- hexagonal GdFe6Ag2Sn4 (No. 191): PBE+U energy of formation 0.00 eV/atom
- tetragonal Sr2Mn2ZnSb3 (No. 107): PBEsol density of states at the Fermi level 0.654 states/eV per atom, spin polarisation near the Fermi level -46.11 %, largest spin moment on one atom 3.111 μB
- tetragonal TaNb2B2 (No. 127): r²SCAN density of states within about 0.2 eV of the Fermi level 0.252 states/eV per atom
- Mg2LiSc3In2 (P-4m2): MACE-MPA-0 (machine-learned potential) volume 22.1 Å³/atom
- Ta2O5 (Pmm2): HSE06@PBE calculated smallest direct gap 4.416 eV; vs expt.: Ta2O5 (Amm2): band gap = 4.0 eV (powder, diffuse reflectance)
- monoclinic AlTaO4 (No. 12), -0.5% uniaxial deformation along [010]: PBE (remark: doubtful) mean electron mass 1.30 m_e
- Mo2SSe3, sheet, uniaxial strain ε_xx = +1.6%, x ∥ shortest lattice vector: HSE06@PBE (remark: doubtful) ionization energy 5.41 eV
- TiTaMo4 (P2/m), +0.75% biaxial strain in the (001) plane: PET-OMAD-S (machine-learned potential) energy relative to the unstrained cell 1.521 meV/atom, mean in-plane stress, positive in tension 2.127 GPa